DFT results

Ca₂CrSbO₆ (space group C2/m)
functional: HSE06
formation energy: -2.40 eV/atom

FeCoAl₂ (space group Fm3̄m), under 10 GPa pressure
functional: r2SCAN
lattice constant a: 5.576 Å
density: 6.466 g/cm³
mean distance to the nearest neighbour: 2.414 Å
shortest distance from Fe to its first shell of neighbours: 2.414 Å
longest distance from Fe to its first shell of neighbours: 2.414 Å
change in volume: -4.479 %

Cs₃AsO₄ (space group P6₃), constrained to the Tl₃AsO₄ lattice
functional: r2SCAN
remark: without LO-TO splitting
highest zone-center phonon: 809 cm-1

TaS₂ (space group R3̄m)
functional: LDA
volume: 18.5 Å³/atom
measured: TaS2 (Fmm2): volume 35.06 Å³/atom (diffraction)

Sn₆SiO₈ (space group F4̄3m)
functional: MS-B86bl
volume: 18.8 Å³/atom
measured: Sn6SiO8 (P63mc): volume 18.77 Å³/atom (diffraction)

GaAl₃P₂Sb₂ (space group R3m), +1.2% shear deformation between [112̄0] and [11̄00]
functional: LDA
energy relative to the unstrained cell: 0.278 meV/atom
shear stress: 0.366 GPa

Cd₄MgSTe₄ (space group R3m)
functional: PBEsol
lowest optical phonon at the zone centre (negative if imaginary): 20.60 cm⁻¹

LiVCoAl (space group F4̄3m), under biaxial strain of +1.2% in the (001) plane
functional: PBEsol+DMFT
calculated band gap: 0.00 eV